1. wurtzite AsGa: GFN1-xTB (tight binding) average volume per atom 24.1 Å^3/atom; vs expt.: AsGa (F-43m): volume = 22.59 Å³/atom (diffraction)
2. MgS2 (R-3m): PBE average volume per atom 21.5 Å^3/atom
3. tetragonal CaO₉Ta₂Y₂ (I4/mmm), at 4 gigapascals: PBEsol average volume per atom 12.7 Å^3/atom
4. CuPt-ordered In₀.₅Ga₀.₅Sb, at 3 gigapascals: PBE average volume per atom 31.0 Å^3/atom
5. monoclinic ordered PbGe₀.₂₅Sn₀.₇₅ (P2), +2% [001] uniaxial strain: PBEsol average volume per atom 36.2 Å^3/atom
6. monoclinic As₅Cu₃NiSb₃ (Pm): PET-OMat-S (machine-learned potential) average volume per atom 19.7 Å^3/atom
7. trigonal ordered GaSe₀.₁₂₅S₀.₈₇₅ (P3m1): PBE+D3(BJ) average volume per atom 21.8 Å^3/atom
8. chalcopyrite CdGeP₂: PET-MAD-S 1.6 (machine-learned potential) average volume per atom 22.5 Å^3/atom; vs expt.: volume = 22.15 Å³/atom (diffraction)
9. Ga2AlAs3 (I-4m2), +3% biaxial strain in the (001) plane: GFN1-xTB (tight binding) average volume per atom 23.8 Å^3/atom
10. hexagonal C₃Ga₃In (P6̄m2): PET-MAD-S 1.6 (machine-learned potential) average volume per atom 14.2 Å^3/atom
11. tetragonal Ag₂Cu₅Mn₃ (P4/mmm), +1.6% (001) biaxial strain: MACE-MPA-0 (machine-learned potential) average volume per atom 14.0 Å^3/atom
12. cubic ordered W₀.₅Mo₀.₅O₃ (Fm3̄m), +0.5% [111] uniaxial strain: PBE average volume per atom 14.0 Å^3/atom